Computed values

formula	space group	system	method	remark	result	observed
CdHgTe2	R3m	In substituting for Hg, 1 in 7	PBE	-	lattice constant a 4.713 Å; lattice constant c 23.03 Å; mean distance from the doped site to its 4 nearest neighbours 2.889 Å; change in volume per atom 0.848 %	-
Ti<sub>2</sub>NbTa<sub>2</sub>C<sub>5</sub>	R3m, #160	-	PBEsol	-	density of states within about 0.4 eV of the Fermi level 0.301 states/eV per atom	-
Bi<sub>2</sub>Sb<sub>2</sub>Te<sub>5</sub>Se	P1, #1	neutral Bi monovacancy (V<sub>Bi</sub>) (next to 2 Se and 4 Te), supercell size: 30 atoms, reference: pure elements	PBE	-	formation energy 1.93 eV	-
MoB(110)	I4<sub>1</sub>/amd, #141	slab thickness = 6.6 Å	PBEsol	-	mean distance to the nearest neighbour 1.997 Å; distance between the film's outermost nuclei 5.347 Å; shortest distance between two atoms 1.761 Å	-
AuCuSn<sub>2</sub>(10-10)	P-3m1, #164	slab thickness = 14.7 Å	PBEsol	-	work function 4.33 eV	-
BaAl2Si2	Pnma	-	WC	-	density of states within about 0.4 eV of the Fermi level 0.142 states/eV per atom	-
WMo<sub>2</sub>C<sub>3</sub>	P-6m2, #187	-	rSCAN	-	density of states within about 0.4 eV of the Fermi level 0.200 states/eV per atom	-
ScF3	R-3c	-	PET-OMat-S (machine-learned potential)	-	volume 16.8 Å³ per atom	ScF3 (Pm-3m): volume = 16.15 Å³/atom (300 K, diffraction)
TiTaCN	R3m, #160	O-on-N substitution (O<sub>N</sub>), 25% O-doped	LDA	-	density of states within about 0.4 eV of the Fermi level 0.317 states/eV per atom	-
LiRh<sub>2</sub>Si<sub>2</sub>	P4/mbm, #127	neutral Si monovacancy (V<sub>Si</sub>), supercell size: 30 atoms, reference: pure elements	LDA	doubtful: it includes the strain energy of another functional's geometry	formation energy 1.71 eV	-
RuNi	R-3m, #166	-	PBEsol	-	density of states within about 0.4 eV of the Fermi level 1.401 states/eV per atom	-
orthorhombic ZnSiN<sub>2</sub>	Pna2<sub>1</sub>, #33	-	PBE+D3(BJ)	-	calculated band gap 3.67 eV	-
Ge<sub>2</sub>Sb<sub>2</sub>Te<sub>5</sub>(010)	Cm, #8	slab thickness = 9.2 Å	PBE	-	work function 4.68 eV	Ge2Sb2Te5 (metastable rock salt, Fm-3m): work function = 5.1 eV (film, (111) face, laser photoemission)
Zn<sub>2</sub>SiGeAs<sub>4</sub>	I-4, #82	-	PBE	-	bulk modulus 64 GPa	-
CoNiGeSi(010)	Pmc2<sub>1</sub>, #26	slab thickness = 11.6 Å	LDA	doubtful: it includes the strain energy of another functional's geometry	surface energy 2.33 J/m²	-
NbZrN<sub>2</sub>	P-6m2, #187	-	PET-MAD-S 1.6 (machine-learned potential)	-	volume 11.3 Å³ per atom	-
CoPtPdNi(110)	P4mm, #99	slab thickness = 5.6 Å	PBEsol	-	work function 5.16 eV	-
PtSSe	-	sheet	PBEsol	doubtful	ionization energy 6.32 eV	-
NaBiS<sub>2</sub>(11-20)	R-3m, #166	slab thickness = 12.0 Å	revPBE+D3(BJ)	-	calculated band gap 1.66 eV	NaBiS2 (alloy, Fm-3m): band gap = 1.4 eV (nanostructure, optical absorption)
ZnIn2S4	-	Se substituting for S (next to 3 Zn) in a sheet, 1 in 16	PBE	-	calculated gap between filled and empty levels 0.000 eV	-
NiIn2	Fm-3m	-	optB88-vdW	-	density of states within about 0.4 eV of the Fermi level 0.464 states/eV per atom	-
4H-SnS<sub>2</sub>	-	sheet, N = 3 layers	LDA	-	electron affinity 5.60 eV	SnS2 (P-3m1): electron affinity = 4.16 eV (single crystal, 300 K, slight surface contamination, possible band bending, XPS and IPES)
WAl<sub>12</sub>(001)	Im-3, #204	slab thickness = 7.5 Å	PET-OMAD-S (machine-learned potential)	-	surface energy 1.28 J/m²	-
ScAuGe	P63mc	neutral Sc-on-Ge antisite, 36-atom cell	r2SCAN	-	mean outward shift of the defect site's first shell of neighbours 0.028 Å; largest shift of a host atom 0.162 Å	-
Ti<sub>2</sub>NbN<sub>3</sub>(010)	Immm, #71	slab thickness = 6.5 Å	PBE	-	density of states within about 0.2 eV of the Fermi level 0.411 states/eV per atom	-
HfTiN(100)	Pmn2<sub>1</sub>, #31	slab thickness = 6.3 Å	PW91	-	density of states within about 0.2 eV of the Fermi level 0.957 states/eV per atom	-
SnSi7C8	F-43m	-	r2SCAN	-	lattice constant a 8.893 Å	-
TiTa<sub>2</sub>NbCo<sub>8</sub>	P3m1, #156	-	MACE-MPA-0 (machine-learned potential)	-	formation energy -0.23 eV per atom	-
ZrMn<sub>4</sub>Al<sub>8</sub>	I4/mmm, #139	Ga-on-Al substitution (Ga<sub>Al</sub>) (14-fold site), 6.25% Ga-doped	LDA	-	density of states within about 0.4 eV of the Fermi level 0.688 states/eV per atom	-
Ti<sub>8</sub>N<sub>5</sub>	P-4m2, #115	O-on-N substitution (O<sub>N</sub>) (site 2 of 4), site fraction 1/10	SevenNet-l3i5 (machine-learned potential)	-	substitution energy -0.94 eV	-
MgCdCr<sub>4</sub>Se<sub>8</sub>	F-43m, #216	-	PBEsol	-	magnetic moment 0.86 μB per atom	-
TaWS<sub>3</sub>Te	P3m1, #156	-	revTPSS	-	density of states within about 0.4 eV of the Fermi level 0.417 states/eV per atom	-